GFN1-xTB (tight binding) predicts that Ge3Sn (P-4m2, #115) has a volume of 26.1 Å3/atom.

SevenNet-0 (machine-learned potential) gives Chevrel-phase Mo6PbS8 a volume of 19.2 Å3/atom. In experiments on it, the volume is 18.63 Å³/atom (diffraction).

PET-OMAD-S (machine-learned potential) gives PtPdHg2 (C2/m) a volume of 17.4 Å3/atom.

GGA-PBEsol predicts that IrCo2NiSi8 (C2/m) has a volume of 13.2 Å3/atom.

GFN1-xTB (tight binding) gives In4NP3 (P-43m, #215) ((001) in-plane biaxial strain of -1.6%) a volume of 23.9 Å3/atom.

optB88-vdW predicts that NbSe4W (P-6m2, #187) has a volume of 22.4 Å3/atom.

GGA-PBE predicts that HfO6Si2 (C222, #21) has a volume of 17.1 Å3/atom.

GGA-PBE gives CdS3SeZn3 (Cm, #8) ((001) in-plane biaxial strain of +1.6%) a volume of 22.8 Å3/atom.

SevenNet-0 (machine-learned potential) predicts that AgKO (P63/mmc, #194) has a volume of 20.4 Å3/atom. Measurements on AgKO (I-4m2) find a volume of 22.20 Å³/atom (diffraction).

SevenNet-0+D3(BJ) (machine-learned potential) gives β-Ge3N4 a volume of 12.5 Å3/atom.

CHGNet 0.3.0 (machine-learned potential) predicts that RuIr (Pm-3m) has a volume of 14.6 Å3/atom.

GGA-PBE gives AlGaInP3 (P3m1, #156) a volume of 23.0 Å3/atom.

PET-MAD-S 1.6 (machine-learned potential) gives Ni3Cu3Sn2 (Pm) (+2% uniaxial strain along [100]) a volume of 13.3 Å3/atom.

EAM (force field) predicts that Fe5Co3Ni2 (Cmmm) (+1% biaxial strain in the (001) plane) has a volume of 11.4 Å3/atom.

PET-OMat-S (machine-learned potential) gives Ni4SiV3 (Pm, #6) a volume of 11.8 Å3/atom.

MACE-MPA-0 (machine-learned potential) predicts that AuCu3-type Tl3Y (Pm-3m, #221) has a volume of 27.3 Å3/atom. In the lab, it shows a volume of 25.71 Å³/atom (diffraction).

r²SCAN predicts that Ta2NbW2C5 (C2/m) has a volume of 10.9 Å3/atom.

DFT-LDA gives SiSn3 (P-4m2, #115) ((100) in-plane biaxial strain of -3%) a volume of 28.7 Å3/atom.

PET-OMat-S (machine-learned potential) gives MnNiGeSn (F-43m) a volume of 16.5 Å3/atom.

GGA-PBEsol gives O8TiZr3 (P-4m2, #115) (P = 5 GPa) a volume of 10.4 Å3/atom.

SevenNet-l3i5 (machine-learned potential) predicts that Mn2Sb (P4/nmm, #129) (remark: not the ground state) has a volume of 16.6 Å3/atom. In experiments on it, the volume is 18.17 Å³/atom (diffraction).

PET-OMAD-S (machine-learned potential) gives KO6YZr2 (P4/mmm, #123) a volume of 13.5 Å3/atom.

PET-OMAD-S (machine-learned potential) gives Ge5Si (I-4m2, #119) (P = 3 GPa) a volume of 21.4 Å3/atom.

DFT-LDA gives Cd2ZnSe3 (Imm2) a volume of 25.5 Å3/atom.